Calculated properties

Formula; Space group; System; lab value; Functional; Remark; Result
intermetallic Rh3Ga; Pmmn; -; -; SOGGA; doubtful: it includes the strain energy of another functional's geometry; formation energy -0.30 eV atom⁻¹
cubic KTaO3; -; -; volume 12.69 Å³/atom (298 K, diffraction); r2SCAN50; -; volume per atom 12.3 A^3/atom
intermetallic Au3In3Sn (0001) surface; R-3; 11.3 Å film; -; PET-OMat-S (machine-learned potential); -; surface energy 0.34 J/m^2
rock-salt MgTe; -; -; -; LDA; -; optical transition energy (median) 4.126 eV
GaAlP2; R-3m; (11-20) surface, 3.8 Å film; -; r²SCAN; -; surface energy 0.85 J/m^2
Ag3Cu; P4/nmm; (101) surface, 8.4 Å film; -; PBEsol; -; mean density of states in a window of roughly ±0.2 eV centred on EF 0.361 states/eV per atom
niobium germanide (Nb3Ge2); P4/mbm; (100) face, 13.6 Å film; -; r²SCAN; -; WF 4.24 eV
HMnNiO3; Cmc2_1; Ag_{Mn}, 1 in 4; -; r²SCAN; -; ΔE_sub 5.15 eV
intermetallic MgIr2Sn2; P2/c; Sb_{Sn} (4-fold site), 1 in 12; -; r2SCAN+SOC; -; ΔE_sub 0.16 eV
hafnium molybdenum nitride (HfMo2N3); P6_322; (10-10) face, 13.0 Å film; -; r2SCAN+SOC; doubtful: the differences between the cells may be largely numerical noise or rounding; WF 3.40 eV
hafnium silicide (Hf2Si); I4/mcm; -; formation enthalpy -190 kJ/mol (298 K); HSE06; doubtful: it includes the strain energy of another functional's geometry; formation energy -0.81 eV atom⁻¹
niobium iron boride (Nb2FeB2); P4/mbm; Ni_{Fe}, 1 in 6; -; HSE06; doubtful; ΔE_sub 0.11 eV